Ba3NiSb2O9 (P63mc): calculated and measured properties

Volume
- calculated, revPBE+D3: 14.1 Å³/atom
- calculated, r²SCAN+rVV10: 13.76 Å³/atom
- calculated, r²SCAN+D4: 13.82 Å³/atom
- calculated, r²SCAN0: 13.65 Å³/atom
- calculated, GGA-PBE: 14.4 Å³/atom
- calculated, LDA: 13.32 Å³/atom
- calculated, r²SCAN+U: 13.95 Å³/atom
- calculated, r²SCANh: 13.82 Å³/atom
- calculated, r²SCAN: 13.92 Å³/atom
- calculated, GGA-PBEsol: 13.76 Å³/atom
- calculated, PBE0: 13.86 Å³/atom
- calculated, HSE: 13.87 Å³/atom
- calculated, HSEsol: 13.47 Å³/atom
- calculated, HSE06+D3: 13.46 Å³/atom
- experiment: 14.15 Å³/atom (diffraction)